DFT results

As substituting for N (site 4 of 4) in VW4CN4 in P3m1 (1 in 16) was studied in PBEsol+DMFT, where its largest lasting moment of a d shell in the paramagnet equals 0.114 μB and its largest instantaneous moment of a d shell equals 1.713 μB.
InBiSe2 in #166 was studied in PBEsol, where its volume equals 27.3 Å³ per atom.
Within PBEsol, the (1 1 0) surface plane of MoNi2Al in #123 (3.8 Å thick) is found to have a work function of 4.49 eV.
Within r2SCAN+SOC, Nb6PtAl in Pm-3 is found to have a density of states within about 0.4 eV of the Fermi level of 1.113 states/eV per atom.
Experimentally, undoped CuBS2 (I-42d) has a band gap of 3.61 eV (powder, UV-Vis diffuse reflectance). Ag_Cu in CuBS2 in #122 (1-in-10 replacement) was studied in HSE06, where its calculated widest gap near the Fermi level equals 2.776 eV and its calculated gap between filled and empty levels equals 2.776 eV.
The (1 0 0) surface plane of Ag2Te2Se in #12 (3.5 Å thick) was studied in vdW-DF2, where its work function equals 5.03 eV.
Within r2SCAN-L, the (110) surface of LiTaRuSi in F-43m (19.1 Å film) is found to have a work function of 3.56 eV.
Within r2SCAN, V_Zn× (next to 4 Se) in ordered Cd0.2Zn0.8S0.2Se0.8 in #119 (30-atom supercell, elemental reference states) is found to have a formation energy of 3.84 eV.